Computed values

At the r²SCAN level, In2NbO5 [Cm, monoclinic] shows an E_form of -2.22 eV per atom.
According to r2SCAN+rVV10, La2O2Se [I4/mmm] has a cell volume per atom of 20.4 Å³ per atom. Experimentally, La2O2Se (P-3m1) has a volume of 20.44 Å³/atom (diffraction).
According to r²SCAN, ZrTi2Co [Cmcm] has a cell volume per atom of 16.8 Å³ per atom.
According to r2SCAN+rVV10, P5SiTi2V [C2/m, monoclinic] has a ρ of 4.07 g cm⁻³, an E_coh per atom of 4.73 eV per atom and a Fermi-level density of states of 0.384 per eV per atom.
According to r²SCAN, tulameenite (CuFePt2) has a ρ of 15.45 g cm⁻³, a signed distance to the hull of all other phases (positive above) of 39 meV atom⁻¹, an E_coh per atom of 5.27 eV per atom and a Fermi-level density of states of 0.52 per eV per atom. Experimentally, CuFePt2 (P4/mmm) has a density of 14.9 g/cm³ (tulameenite).
According to r²SCAN, Ta2Ir5Si [I4/mmm] has a cell volume per atom of 15.0 Å³ per atom.
According to r²SCAN, S6Sc2SrTi [P21/c, monoclinic] has a ρ of 3.25 g cm⁻³, a signed distance to the hull of all other phases (positive above) of 96 meV atom⁻¹ and an E_coh per atom of 5.20 eV per atom.
At the r²SCAN level, FeCoPd4Be6 [P4/mmm] shows a G-modulus of 93 GPa and a Young's modulus of elasticity of 236 GPa.
According to r²SCAN, Ag3Ge2 [Pmma, orthorhombic] has an E_form of 0.09 eV per atom.
According to diffusion Monte Carlo on cohesion (with LDA's fixed nodes), B6S [R-3m, rhombohedral] has an atomisation energy per atom calculated with diffusion QMC of 5.86 eV per atom.
At the r²SCAN level, K3LiO4Si [P21/c, monoclinic] shows an E_form of -2.33 eV per atom.
According to r²SCAN, CSrTi [P4/nmm, tetragonal] has an E_form of -0.51 eV per atom.
At the r²SCAN level, AcFe2Ge2 [C2/m, monoclinic] shows a G-modulus of 53 GPa and a Young's modulus of elasticity of 130 GPa.
At the r²SCAN level, GaSnTi [Cmcm, orthorhombic] shows an E_form of -0.24 eV per atom.
According to r2SCAN+rVV10, Al2Co2S5 [R3m, rhombohedral] has a net spin moment of 0.00 μ_B/atom.
According to r²SCAN, Rh2Sb3Y3 [I4/mmm, tetragonal] has a G-modulus of 40 GPa and a Young's modulus of elasticity of 102 GPa.